Simulation summary

crystal  space group  system  theory  remark  result  experiment
Al2Y  P6/mmm  -  GGA-PBEsol  -  atomic volume 20.5 Å³/atom  -
Ga2AlAg3Sc3Li3  Imm2  -  SCAN  doubtful: it includes the strain energy of another functional's geometry  ΔE_mix vs. F-43m LiScAgAl and F-43m LiScAgGa -0.298 meV per atom  -
HgAg2O4  I41/a  -  r²SCAN  -  softest optical mode frequency at q = 0 (negative if unstable) 72.45 cm⁻¹; orientation-averaged phonon thermal conductivity at 300 K 3.626 W/m-K; phonon thermal conductivity perpendicular to the c-axis at 300 K 3.392 W/m-K; lattice contribution to the c-axis thermal conductivity at 300 K 4.093 W/m-K; isotropic average of the lattice thermal conductivity tensor at 300 K in the absence of isotopic disorder 3.638 W/m-K  -
IrBa2O4  I4/mmm  (110) in-plane biaxial strain of +1%  r²SCAN  -  softest optical mode frequency at q = 0 (negative if unstable) 90.67 cm⁻¹  -
3R-WSe2  R3m  (0001) in-plane biaxial strain of +0.5%  rev-vdW-DF2  -  atomic volume 20.7 Å³/atom  unstrained WSe2 (P63/mmc): volume 20.26 Å³/atom (diffraction)
Sc2TeS  R3m  (11-20) in-plane biaxial strain of -1%  vdW-DF  -  atomic volume 22.1 Å³/atom  -
Bi2O2S  Pnnm  -  HSE  without LO-TO splitting  maximum zone-center phonon frequency (no LO-TO splitting) 565 cm⁻¹  -
CaBa4O5  I4/m  -  HSE  -  atomic volume 19.7 Å³/atom  -
MgCr4  I4/m  -  GGA-PBEsol  -  heat of formation 0.35 eV per atom  -
Al4InP3As2  Imm2  -  rSCAN  -  direction-averaged hole mass mh (harmonic mean) 0.321 m0  -
MgSr2S3  P-3m1  -  mBEEF  -  conduction-band effective mass 0.47 m0  -
ZnIr2Y3  P4/mmm  in the unit cell of Y3Ir2Au  HSE  -  calculated Eg 0.00 eV  -
Ag2Sc2S3Se  C2  -2% biaxial strain in the (001) plane  r²SCAN  without LO-TO splitting  maximum zone-center phonon frequency (no LO-TO splitting) 355 cm⁻¹  -
MoNbHf  Imma  -  SevenNet-0 (machine-learned potential)  -  heat of formation -0.11 eV per atom  -
AgGeNO  Pmmn  -  HSE  doubtful: it relaxed to a cell whose proportions differ from the given one's by over 8%  density of states within about 0.2 eV of the Fermi energy 0.034 states/eV per atom; Hill shear modulus 51.84 GPa; isotropic Young's modulus in the Voigt–Reuss–Hill (VRH) scheme 135.2 GPa; Poisson's ratio (Voigt–Reuss–Hill average) 0.304; longitudinal sound speed in the polycrystalline material 4.924 km/s; aggregate shear-wave velocity VS 2.615 km/s  -
AlGa4Sb5  I-4  -  r²SCAN  -  conduction-band effective mass 0.04 m0  -